face-centered cubic gold, at 2 GPa | DFT-r2SCAN | electrical resistivity at 300 K 2.6 uOhm cm; vs expt.: Au (Fm-3m) at ambient pressure: resistivity 2.4 μΩ cm (300 K)
perovskite potassium magnesium trifluoride | RPBE | average volume per atom 14.4 Å^3/atom; vs expt.: volume 12.70 Å³/atom (diffraction)
hcp Re (space group P63/mmc), -2.4% biaxial strain in the (0001) plane | AM05 (remark: doubtful) | average Fermi velocity 5.964 10⁵ m/s
IrCuAl (space group P3m1) | DFT-PBEsol | average volume per atom 13.4 Å^3/atom
zincblende gallium(III) antimonide (space group F-43m, No. 216), +3% uniaxial strain along [001], other dimensions held | DFT-PBEsol | ΔE vs. the undeformed cell 5.627 meV per atom
B4 magnesium sulphide | DFT (LDA) | effective mass of electrons 0.24 m_e
B2 RuAl (space group Pm-3m) | DFT-PBE | c<sub>44</sub> 126.8 GPa | Hill-averaged Poisson ratio 0.276 | polycrystalline longitudinal sound velocity 6.656 km/s | shear sound speed (polycrystalline) 3.702 km/s | Debye temperature from elastic constants 514.9 K; vs expt.: Poisson's ratio 0.28 (polycrystal, experimental column of Table 8)
calcite LuBO3 (space group R-3c) | SevenNet-l3i5 (machine-learned potential) | average volume per atom 11.4 Å^3/atom; vs expt.: volume 11.31 Å³/atom (diffraction)
hcp Sc (space group P63/mmc) | DFT-PBE | DOS within ~0.2 eV of E<sub>F</sub> 1.916 states/eV per atom | average Fermi velocity 2.439 10⁵ m/s | ħω_p (directional average) 3.955 eV | in-plane Drude plasma frequency 3.210 eV | c-axis Drude plasma frequency 5.129 eV | product of resistivity and electron mean free path, averaged over directions 8.640 10⁻¹⁶ Ω m²
CaMg<sub>2</sub>Bi<sub>2</sub> (space group P-3m1, No. 164) | DFT-r2SCAN | computed energy gap 1.12 eV
W<sub>2</sub>CSi (space group Pmm2, No. 25) | DFT-PBEsol | incompressibility 263 GPa
anti-NiAs-type niobium mononitride, +1% biaxial strain in the (0001) plane | DFT-PBEsol | ρλ perpendicular to the c-axis 22.81 10⁻¹⁶ Ω m² | out-of-plane (c-axis) ρλ product 15.18 10⁻¹⁶ Ω m² | ΔE vs. the undeformed cell 4.741 meV per atom | average in-plane stress (σ<sub>xx</sub> + σ<sub>yy</sub>)/2 (tensile > 0) 7.146 GPa
sodium zinc antimonide (NaZnSb) (space group P4/nmm, No. 129), at 3 GPa | DFT-PBEsol | volume change -7.276 %
NaNCO (space group R3m), +0.75% biaxial strain in the (0001) plane | WC | computed energy gap 4.52 eV
hcp Hf (space group P63/mmc), at 1.5 GPa | DFT-PBE | computed energy gap 0.00 eV; vs expt.: Hf (hcp, P63/mmc) at ambient pressure: band gap 0 eV (a metal, no gap)
rhombohedral aluminium carbide, at 20 GPa | DFT-r2SCAN | reciprocal of the direction-averaged inverse hole effective mass 0.825 m_e
VWGe<sub>4</sub> (space group P4/mmm, No. 123) | MACE-MPA-0 (machine-learned potential) | isotropic shear modulus μ (Hill approximation) 105.4 GPa | polycrystalline Young's modulus (Hill) 251.0 GPa | c<sub>11</sub> 250.9 GPa | c<sub>12</sub> 94.88 GPa | c<sub>13</sub> 62.34 GPa | c<sub>33</sub> 277.2 GPa
RuTaAl<sub>2</sub> (space group I4/mmm, No. 139) | revPBE | DOS within ~0.2 eV of E<sub>F</sub> 0.900 states/eV per atom | average Fermi velocity 4.370 10⁵ m/s
cuprite-type argentous oxide, at 12 GPa | DFT-PBEsol | lowest q = 0 optical phonon frequency ν<sub>opt</sub> (minus sign if imaginary) 39.18 1/cm
GaAlSb2 (space group P-4m2), +0.75% biaxial strain in the (001) plane | DFT (LDA) | ΔE vs. the undeformed cell 0.887 meV per atom | average in-plane stress (σ<sub>xx</sub> + σ<sub>yy</sub>)/2 (tensile > 0) 0.666 GPa
Hf<sub>2</sub>TiCN<sub>2</sub> (space group P3m1, No. 156) | PET-OMat-S (machine-learned potential) | isotropic shear modulus μ (Hill approximation) 161.2 GPa | polycrystalline Young's modulus (Hill) 394.7 GPa | c<sub>11</sub> 448.5 GPa | c<sub>12</sub> 129.2 GPa | c<sub>13</sub> 140.0 GPa | c<sub>33</sub> 434.4 GPa
zincblende zinc(II) selenide | DFT (LDA) | computed energy gap 1.29 eV; vs expt.: band gap 2.67 eV (300 K, direct)
BaAlSiH (space group P3m1, No. 156) | DFT-PBEsol | c<sub>33</sub> 64.55 GPa | c<sub>44</sub> 44.54 GPa | Hill-averaged Poisson ratio 0.193 | polycrystalline longitudinal sound velocity 5.246 km/s | shear sound speed (polycrystalline) 3.235 km/s | Debye temperature from elastic constants 389.1 K
B<sub>2</sub>NP (space group P3m1, No. 156) | GFN1-xTB (tight binding) | c<sub>13</sub> 80.11 GPa | c<sub>33</sub> 621.4 GPa | c<sub>44</sub> 149.1 GPa | Hill-averaged Poisson ratio 0.184 | empirical Vickers hardness estimate 26.32 GPa | polycrystalline longitudinal sound velocity 12.08 km/s